First-principles data

According to Boltzmann equation in r2SCAN+rVV10, tetragonal ZnInAlS4 in I-4, tetragonal has a max/min LTC anisotropy at room temperature (DFT-r2SCAN + BTE) of 1.13, a smallest eigenvalue of the κ_L tensor at room temperature (r2SCAN-BTE) of 9.23 W/m-K, a mode-averaged phonon linewidth normalized by frequency at room temperature in r2SCAN with van der Waals corrections of 1.2 % and a κ_l,avg (300 K, phonon BTE, r2SCAN) of 9.63 W/m-K. According to r2SCAN, Fe11Si5 in Pm-3m has a formation energy from the elements of -0.17 eV/atom. At the r2SCAN level, Ca4Al2Si2O11 in C2 shows a net magnetic moment μ of 0.00 μB/atom. According to r2SCAN with the gap of HSE06, with independent particles, schafarzikite-type CoSb2O4 has a film extinction coefficient at 248 nm of 0.31 and a 248 nm refractive index (RI) of the film of 2.57. According to Boltzmann equation in r2SCAN, tetragonal In2GeS in I-42d, tetragonal has a fraction of the phonon thermal conductivity carried by interband tunneling at room temperature (r2SCAN BTE) of 1.53 %, a max/min LTC anisotropy at room temperature (DFT-r2SCAN + BTE) of 1.04, a smallest eigenvalue of the κ_L tensor at room temperature (r2SCAN-BTE) of 7.85 W/m-K, a mean relative phonon linewidth at room temperature (BTE, r2SCAN) of 1.02 % and an average lattice thermal conductivity at room temperature (r2SCAN) of 8.05 W/m-K. At the r2SCAN0 level, Li3Ca2SbO6 in C2/m shows a calculated minimum direct band gap of 6.39 eV, a density ρ of 3.86 g/cm³ and a formation energy ΔE_cp relative to the most competing phases of 29 meV/atom. According to r2SCAN, orthorhombic TiNb5 in Cmmm, orthorhombic has a width of the photon-energy interval showing hyperbolic behaviour of 0.00 eV, a C* of 2, a CIE 1976 lightness (L*) of 77.8, a CIELAB a* of 2, a b* value of -1 and a plasma energy (minimum over polarisation directions) of 5.89 eV. At the r2SCAN+U level, orthorhombic SrV3O7 in Pmmn, orthorhombic (gap: own, wavelength: 589, thickness: 500) shows a calculated absorption onset relative to the band gap of 0.17 eV, a calculated Kane energy parameter of the lowest vertical band-to-band transition of 0.03 eV, a refractive index n (λ = 589 nm) of 2.17 and an optical anisotropy Δn (589 nm) of 0.294. At the r2SCAN+DMFT at 600 K with a fixed double counting, paramagnetic, with an assumed rate for phonons level, Fe13Ga3 in Amm2 shows a ρ(T = 600 K) calculated within DMFT of 132 μΩ cm and a Seebeck coefficient S at T = 600 K from dynamical mean-field theory of 3.2 μV/K. At the r2SCAN level, CaTa4O10 in P1 shows a density ρ of 8.33 g/cm³, a formation energy ΔE_cp relative to the most competing phases of 142 meV/atom and a cohesion energy of 7.12 eV/atom. At the r2SCAN+rVV10 level, orthorhombic LaTiO3(101) in Pnma, orthorhombic shows a WF of 2.77 eV. According to r2SCAN, monoclinic CaGe4O9(20-1) in C2, monoclinic has a surface formation energy of 1.27 J m⁻². At the r2SCAN+rVV10 level, triclinic IrSbSe4 in P-1, triclinic (temperature: 300) shows a maximum directional lattice thermal conductivity at room temperature from the Boltzmann transport equation with r2SCAN of 4.31 W/m-K, an isotope-pure κ_ph at room temperature, averaged over directions (BTE, r2SCAN) of 3.01 W/m-K, a Γ_4ph/Γ_total of heat-carrying phonons at room temperature (r2SCAN, BTE) of 5.3 %, a mean free path above which phonons carry half of the heat at room temperature (Boltzmann transport, r²SCAN) of 51.7 nm, an a-axis lattice thermal conductivity at room temperature (r2SCAN, phonon BTE) of 2.55 W/m-K and a BTE-calculated b-direction phonon thermal conductivity κ_ph at room temperature in r2SCAN of 4.31 W/m-K. According to r2SCAN, witherite (BaCO3) in Pnma has an a-axis lattice thermal conductivity at room temperature (r2SCAN, phonon BTE) of 2.38 W/m-K, a BTE-calculated b-direction phonon thermal conductivity κ_ph at room temperature in r2SCAN of 2.64 W/m-K, a c-axis lattice thermal conductivity at room temperature from the Boltzmann transport equation with r2SCAN of 2.61 W/m-K, a mean free path above which phonons carry half of the heat at room temperature (Boltzmann transport, r²SCAN) of 13.0 nm, an isotope-pure κ_ph at room temperature, averaged over directions (BTE, r2SCAN) of 2.56 W/m-K and a Γ_4ph/Γ_total of heat-carrying phonons at room temperature (r2SCAN, BTE) of 18.5 %. In experiments on it, the thermal conductivity is 2.3 W/(m K) (polycrystal, 99% dense, 308 K, steady state). At the r2SCAN level, tetragonal Nb8V in I4/mmm, tetragonal shows a formation energy from the elements of 0.01 eV/atom. According to r2SCAN, with independent particles, monoclinic La2CuIrO6 in P21/c, monoclinic has a film extinction coefficient at 193 nm of 0.87, a 193 nm refractive index (RI) of the film of 2.35 and an absorber thickness for OD = 3 at λ = 193 nm of 119 nm. According to r2SCAN, monoclinic La2NiPtO6(11-3) in P21/c, monoclinic has a surface formation energy of 1.47 J m⁻². At the r2SCAN level, tetragonal TlLaF4(001) in P4/mmm, tetragonal shows a surface formation energy of 0.15 J m⁻². At the a thermal average over PBEsol's bands (fitted to HSE06's) level, tetragonal Cu2InBSe4 in I-4, tetragonal shows an electron conductivity effective mass of 0.15 m0. According to r2SCAN+rVV10, the (11-2) surface of NbCl4 in C2/m has a surface formation energy of 0.26 J m⁻². At the HSE06 level, trigonal SiTe in P-3m1, trigonal shows a calculated E_gap of 0.00 eV. In the lab, SiTe (amorphous) shows an optical gap of 1.24 eV (mobility edge to mobility edge transition, pump-probe reflectivity). According to r2SCAN+rVV10, tetragonal CaPbTe2 in I41/amd, tetragonal has a net magnetic moment μ of 0.00 μB/atom. According to AMSET without the carriers' screening of phonons (r2SCAN's bands fitted to HSE06's, with spin-orbit coupling), tetragonal LaAgOS in P4/nmm, tetragonal has a relative contribution of polar optical phonons to hole scattering in the pure crystal at 900 K of 99 %, a p-type power factor anisotropy at 900 K (AMSET, best-axis peak over worst-axis value at the same doping) of 4.5, a maximum p-type power factor along the best axis at 900 K from AMSET of 5.9 μW/(cm K²), a p-type conductivity at p = 10¹⁹ cm⁻³ and 900 K (AMSET) of 3 S/cm and a hole mobility at p = 10¹⁹ cm⁻³ and 900 K (AMSET) of 2 cm²/(V s). At the PBEsol level, Zr5TaC6 in C2/m shows a phonon-limited resistivity along the most conductive direction at room temperature of 16.06 μΩ cm, a ratio of the largest to the smallest principal resistivity of 1.06, a Ziman resistivity ρ_e-ph at T = 77 K of 1.16 μΩ cm, a temperature coefficient of the phonon-limited resistivity at room temperature of 0.499 % per K, a τ_Drude(300 K) of 15.2 fs and a Drude plasma frequency ω_p from PBEsol of 4.41 eV. According to r2SCAN, cubic Tb4Zn3Al in Im-3m, cubic has a redness minus yellowness (a* − b*) of -1.2. According to HSE06, tetragonal Ga2GeSe in I-42d, tetragonal has a minimum vertical separation between the two lowest conduction bands near the CBM (HSE06, up to 5 eV) of 0.83 eV. According to r2SCAN, orthorhombic Ca5Al in Pnma, orthorhombic has a compression modulus of 21 GPa. According to HSE06, on the structure from HSEsol, of the electrons alone, at long wavelengths, tetragonal Tl2SeBr4 in I4/mmm, tetragonal has an index of refraction calculated with HSE06 of 2.137 and a HSE06 birefringence of 0.300. According to r2SCAN+D4, with independent particles, pilsenite (Bi4Te3) has a film extinction coefficient at 193 nm of 1.10 and a 193 nm refractive index (RI) of the film of 1.18. According to r2SCAN+rVV10, orthorhombic Ca4Ti3O10 in Pbca, orthorhombic has a net magnetic moment μ of 0.00 μB/atom. At the Boltzmann equation in r2SCAN level, monoclinic CaRuO4 in P2/c, monoclinic (remark: without scattering by spins) shows a max/min LTC anisotropy at room temperature (DFT-r2SCAN + BTE) of 1.59, a smallest eigenvalue of the κ_L tensor at room temperature (r2SCAN-BTE) of 2.95 W/m-K, a κ_l,avg (300 K, phonon BTE, r2SCAN) of 3.74 W/m-K and a direction-averaged κ_L (r2SCAN, 300 K, 50 nm grains) of 2.7 W/m-K. According to Boltzmann equation in r2SCAN+U, monoclinic CrP2O7 in P21, monoclinic has a relative contribution of phonon coherences to the lattice thermal conductivity at room temperature (BTE, r2SCAN+U) of 8.34 % and a mean relative phonon linewidth at room temperature (BTE, r2SCAN+U) of 1.61 %.